{"compound": "Al4N3P", "space_group": "P-43m", "method": "N12-SX", "calculated electronic band gap [eV]": 0.6}
{"compound": "Cu2TlAlSeS3", "space_group": "P1", "method": "HISS", "calculated electronic band gap [eV]": 1.8}
{"compound": "C2H3AgClN", "space_group": "P2_1/m", "system": "4.5 GPa", "method": "optB88-vdW", "calculated electronic band gap [eV]": 2.9}
{"compound": "CuAgZn2", "space_group": "Fm-3m", "system": "cell parameters taken from PdAgZn2", "method": "DFT-LDA", "calculated electronic band gap [eV]": 0.0}
{"compound": "ordered Sn0.25Si0.25Ge0.5", "space_group": "Pmm2", "method": "SCAN", "calculated electronic band gap [eV]": 0.0}
{"compound": "B4PAs2Sb", "space_group": "Pmm2", "system": "ε_biax = -0.5% in the (100) plane", "method": "DFT-LDA", "calculated electronic band gap [eV]": 0.6}
{"compound": "monoclinic InSe", "space_group": "C2/m", "method": "B1WC", "calculated electronic band gap [eV]": 1.7, "expt.": "InSe (layered): band gap 1.29 eV (indirect)"}
{"compound": "monoclinic AlNbO4", "system": "ε_biax = -1% in the (001) plane", "method": "HSE", "calculated electronic band gap [eV]": 5.1}
{"compound": "SrReGe", "space_group": "P4/nmm", "method": "HSE", "calculated electronic band gap [eV]": 0.0}
{"compound": "RbAu2SbSe4", "space_group": "I222", "system": "at 1.5 GPa", "method": "HSE", "calculated electronic band gap [eV]": 1.4}
{"compound": "HfGa2", "space_group": "P6/mmm", "method": "r²SCAN", "calculated electronic band gap [eV]": 0.0}
{"compound": "LiBiTi2O6", "space_group": "Pmm2", "method": "RS-DDH", "calculated electronic band gap [eV]": 4.8}
{"compound": "HfZrCS", "space_group": "P6_3mc", "method": "HSE", "calculated electronic band gap [eV]": 0.0}
{"compound": "Tl3SbS3", "space_group": "Cm", "system": "cell parameters taken from In3SbS3", "method": "rMS-RPBEl", "calculated electronic band gap [eV]": 0.0, "expt.": "unstrained Tl3SbS3 (R3m): band gap 1.8 eV"}
{"compound": "ordered KNa0.5Li0.5Te0.75Se0.25", "space_group": "Fmm2", "method": "evGW0@r2SCAN", "calculated electronic band gap [eV]": 3.9}
{"compound": "InGa5PSb5", "space_group": "P3m1", "method": "DFT-LDA", "calculated electronic band gap [eV]": 0.0}
{"compound": "MgCl2", "space_group": "P6_3mc", "method": "HSE06+D3(BJ)", "calculated electronic band gap [eV]": 7.1, "expt.": "MgCl2 (R-3m): band gap 9.2 eV"}
{"compound": "BaCF", "space_group": "C2/m", "system": "+2.4% (001) biaxial strain, out-of-plane dimension fixed", "method": "HSE", "calculated electronic band gap [eV]": 4.6}
{"compound": "ordered Sn0.8Ge0.2S", "space_group": "I4", "method": "HSE", "calculated electronic band gap [eV]": 0.7}
{"compound": "KCoO2", "space_group": "P4/nmm", "system": "ε_biax = +1% in the (001) plane", "method": "B3LYP", "remark": "not the ground state", "calculated electronic band gap [eV]": 2.9}
{"compound": "ordered Cd0.5Zn0.5AlInO4", "space_group": "Cm", "method": "optPBE-vdW", "calculated electronic band gap [eV]": 1.2}
{"compound": "Al5NP4", "space_group": "Imm2", "method": "HSE", "calculated electronic band gap [eV]": 1.3}
{"compound": "delafossite PtCoO2", "system": "applied [0001]–[11-20] shear of +0.75%", "method": "HSE", "calculated electronic band gap [eV]": 0.0, "expt.": "unstrained PtCoO2 (delafossite 3R, R-3m): band gap 0 eV (metallic, no gap)"}
{"compound": "ordered In0.5Ga0.5S0.5Se0.5", "space_group": "Cm", "system": "ε_biax = -2.25% in the (001) plane", "method": "rev-vdW-DF2", "calculated electronic band gap [eV]": 1.1}
{"compound": "LiAlSe2", "space_group": "I4/mcm", "method": "GW (G₀W₀@HSE06)", "calculated electronic band gap [eV]": 3.8, "expt.": "LiAlSe2 (Pna21): band gap 3.6 eV (powder, optical band gap)"}
{"compound": "MoCoRh5Ga", "space_group": "Pmmm", "method": "DFT-LDA", "calculated electronic band gap [eV]": 0.0}
{"compound": "ZnHfN2", "space_group": "P3m1", "method": "GGA-PBEsol", "calculated electronic band gap [eV]": 2.2}
{"compound": "LuCuOS", "space_group": "Cmme", "method": "HSE", "calculated electronic band gap [eV]": 2.0}
{"compound": "Hf2Zr3Zn", "space_group": "P4/mmm", "method": "HSE", "calculated electronic band gap [eV]": 0.0}
{"compound": "Pb4CdSTe4", "space_group": "R-3m", "system": "ε_biax = -1.6% in the (0001) plane", "method": "HSE", "calculated electronic band gap [eV]": 0.7}
{"compound": "Ga7N3Sb3As", "space_group": "P1", "method": "DFT-LDA", "calculated electronic band gap [eV]": 0.0}
{"compound": "CuAuCdGeTe4", "space_group": "I-4", "method": "revPBE0", "calculated electronic band gap [eV]": 1.0}